Ag2SnSSe2 (space group Cmc21), (010) surface, 10.9 Å film | r2SCAN+rVV10 | calculated minimum direct band gap: 0.888 eV
Ba2PdO3 (space group Immm), (001) surface, 13.2 Å film | r2SCAN | calculated minimum direct band gap: 0.757 eV
MgHg2Zn2Te5 (space group I-4m2) | PBEsol | calculated minimum direct band gap: 0.337 eV
Ba2InO3Cl (space group P4/nmm), (100) surface, 8.4 Å film | PBEsol | calculated minimum direct band gap: 1.882 eV
Hf2RuPdBi2 (space group I-42d) | HISS+SOC | calculated minimum direct band gap: 0.824 eV | directional harmonic mean hole mass ⟨1/mh*⟩⁻¹: 0.260 m_e
YTaN2O(010) slab (space group Pmc21), 18.4 Å film | HISS+SOC | calculated minimum direct band gap: 3.922 eV; vs experimental value: bulk YTaN2O (alloy, Pnma): band gap = 2.1 eV (diffuse reflectance)
HgS(100) slab (space group Pmmn), 4.2 Å film | r2SCAN | calculated minimum direct band gap: 2.016 eV; vs experimental value: bulk HgS (P3221): band gap = 2.0 eV
As2SSe2 (space group R-3m) | HSE06+D3 | calculated minimum direct band gap: 0.956 eV
α-cristobalite BeF2(001) slab, 9.9 Å film | r2SCAN | calculated minimum direct band gap: 7.939 eV
CsGaCl3(010) slab (space group P-1), 19.9 Å film | r2SCAN-L | calculated minimum direct band gap: 4.089 eV
BiSb2GaTe6 (space group Cm) | HSE03 | calculated minimum direct band gap: 0.622 eV
AlSiO3, film, in (10-10) orientation,, about 8 Å thick (on the ordered crystal's own axes) | N12-SX | calculated minimum direct band gap: 5.309 eV